PBEsol predicts that inverse spinel Mg2TiO4 (Imma) (+1.5% biaxial strain in the (001) plane) has an energy relative to the unstrained cell of 2.868 meV/atom and a mean in-plane stress, positive in tension of 2.985 GPa.
AM05 gives AlAgF6 (R-3) a calculated band gap of 0.0 eV.
LDA predicts that CuInSn6 (R-3) (uniaxial [1-100] strain of -3.6%) (remark: doubtful) has a density of states within about 0.2 eV of the Fermi level of 0.420 states/eV per atom and an energy relative to the unstrained cell of -7.340 meV/atom.
PBEsol+DMFT predicts that MnAg2Ga (P4/mmm) (on the lattice of MnCu2Ga) has a largest lasting moment of a d shell in the paramagnet of 2.663 μB and a largest instantaneous moment of a d shell of 3.005 μB.
LDA predicts that C2F3N (P21/c) (at 1.5 GPa) (remark: doubtful) has a hole mass (harmonic mean over directions) of 7.543 m_e.
SG4 predicts that RbVN2 (Fd-3m) (using the CsVN2 cell parameters) (remark: doubtful) has a hole mass (harmonic mean over directions) of 0.259 m_e.
MS-PBEl gives Ti8Fe3Ag (P4/mmm) a density of states within about 0.4 eV of the Fermi level of 0.877 states/eV per atom.
LDA predicts that Cs6RbKHg4P4 (Cm) (remark: doubtful: it includes the strain energy of another functional's geometry) has an energy of formation of -0.2 eV/atom.
HSE06 gives B2 NiHf (Pm-3m) an energy of formation of -0.3 eV/atom. Measurements on NiHf (Cmcm) find a formation enthalpy of -96.7 kJ/mol (by direct synthesis calorimetry).
rev-vdW-DF2 predicts that PdPbCl6 (R-3m) has a hole mass (harmonic mean over directions) of 2.018 m_e.
SevenNet-l3i5 (machine-learned potential) predicts that NaYZn2Ga2 (P-3m1) has a volume of 22 Å³/atom.
PBEsol gives BaCaTi2O6 (Amm2) a mean electron mass of 0.67 m_e.
PET-OMat-S (machine-learned potential) predicts that GaAl3SbAs3 (P3m1) has a shear modulus (Hill average) of 33.20 GPa, a Young's modulus (Hill average) of 83.66 GPa, an elastic constant C11 of 103.2 GPa, an elastic constant C12 of 37.10 GPa, an elastic constant C13 of 29.66 GPa and an elastic constant C33 of 124.3 GPa.
r2SCAN predicts that Ba3CaO4 (Cmmm) has a bulk modulus of 82 GPa.
PBEsol gives Rb2Ge2Se5 (P21/c) (remark: without LO-TO splitting) a top optical phonon of 320 cm-1.
HSE06 predicts that Nb2PtAl3 (R-3m) has an energy of formation of -0.8 eV/atom.
PET-OMat-S (machine-learned potential) gives Co2Cu3Pt3 (Pm) an energy of formation of 0.0 eV/atom.
SevenNet-0 (machine-learned potential) predicts that SrAuSi2 (Cmcm) (remark: without LO-TO splitting) has a top optical phonon of 346 cm-1.
GW (G0W0@HSE06) predicts that orthorhombic inverse perovskite Ca3SiO (Pnma) (under 3 GPa pressure) has a calculated band gap of 0.8 eV. Experiment gives Ca3SiO (Pnma) at ambient pressure a band gap of 0.87 eV (powder, diffuse reflectance).
rev-vdW-DF2 predicts that NbW3Se6Te2 (P-6m2) (+1.6% [1-100] uniaxial strain, lateral dimensions fixed) has a density of states within about 0.4 eV of the Fermi level of 0.264 states/eV per atom, an energy relative to the unstrained cell of 1.831 meV/atom and a uniaxial stress, positive in tension of 1.714 GPa.
PBEsol predicts that Ba4ZrAgO8 (Cmmm) has a density of states within about 0.4 eV of the Fermi level of 0.177 states/eV per atom.
HSE06 predicts that ZrPt2In (P42/mmc) has a density of states within about 0.4 eV of the Fermi level of 0.464 states/eV per atom.
r2SCAN predicts that Cs3ReO4 (I-42m) (remark: doubtful) has a mean electron mass of 1.93 m_e.
PBEsol gives Sc4AsTeSe3 (P-1) (P-1 chemical order, 39% hetero-pairs) a volume of 22 Å³/atom.
vdW-DF2 predicts that AlAs (Cmcm) (remark: doubtful) has a volume of 21 Å³/atom. Measurements on AlAs (F-43m) find a volume of 22.67 Å³/atom (diffraction).
PBEsol+SOC gives VNiSi3 (Cmmm) a density of states within about 0.2 eV of the Fermi level of 0.582 states/eV per atom, a largest spin moment on one atom of 1.274 μB and a largest orbital moment on one atom, in size of 0.016 μB.
HSE06+BSE gives zircon-type scandium orthovanadate (I41/amd) a binding energy of the lowest direct exciton of 0.526 eV, a reflectance at 589 nm of 15.55 % and a refractive index at 589 nm of 2.302.
r2SCAN predicts that Al2B2NAs3 (Amm2) (using the Ga2B2NAs3 cell parameters) has a mean distance to the nearest neighbour of 1.994 Å and a mean distance from the Al site to its first shell of neighbours of 1.907 Å.
SCAN+rVV10 gives Nb2NiPt (P2/m) ((001) plane strained biaxially by +1.5%) a density of states within about 0.2 eV of the Fermi level of 0.954 states/eV per atom.
PBEsol predicts that LiBi (P63/mmc) has an energy of formation of -0.2 eV/atom.
DSH predicts that RbRhS2 (R-3m) has a calculated band gap of 2.6 eV.
r²SCAN+D3(BJ) gives Ta3MoSe8 (Imm2) (uniaxial [100] strain of +0.5%) a volume of 22 Å³/atom.